Simulation summary

## Cs2Al4Sb3Te2I (space group P-4m2)
HSE results
computed band gap: 1.7 eV

## ScAlF$_6$ (space group R$\bar{3}$)
DD-r²SCANH results
computed band gap: 13.9 eV

## B$_3$AsP$_2$ (space group P3m1)
an optimally tuned hybrid with spin-orbit coupling results
computed band gap: 1.6 eV

## Bi$_3$SBr$_7$ (space group P3m1)
HSE results
computed band gap: 3.0 eV

## Zn$_5$B$_{12}$N$_2$ (space group R$\bar{3}$m)
HSE results
computed band gap: 0.0 eV

## Li$_4$Ti$_5$O$_{12}$ (space group Imma)
HSE results
computed band gap: 4.3 eV
experimental value: Li4Ti5O12 (alloy, Fd-3m): band gap 3.14 eV (film, 295 K, spectroscopic ellipsometry)

## KHf$_3$V$_8$O$_{24}$ (space group P1)
HSE results
computed band gap: 2.3 eV

## Ba$_4$P$_2$S (space group Cc)
HSE results
computed band gap: 1.8 eV

## Cu$_3$VO$_4$ (space group C2/c)
HSE results
computed band gap: 1.6 eV
experimental value: Cu3VO4 (I-42m): optical gap 1.17 eV (roughly, at an unstated temperature, by diffuse reflectance, on a powder)

## Lu$_4$Zr$_3$O$_{12}$ (space group P$\bar{1}$)
r²SCAN results
computed band gap: 4.6 eV

## TlYTeSe (space group R3m), start: r²SCAN
GW (G₀W₀@r²SCAN) results
computed band gap: 1.9 eV

## InPaO$_4$ (space group C2/c)
r²SCAN results
computed band gap: 3.4 eV

## GaWTe$_3$ (space group P3)
HSE results
computed band gap: 1.3 eV

## Mg$_3$Cd$_2$Be$_5$Te$_{10}$ (space group P1)
HSE results
computed band gap: 3.0 eV

## ZrGe2O6 (space group P-31m)
HSE results
computed band gap: 5.3 eV

## LiCu$_4$Cd$_{10}$Ga$_5$S$_{20}$ (space group I$\bar{4}$)
r²SCAN results
computed band gap: 1.1 eV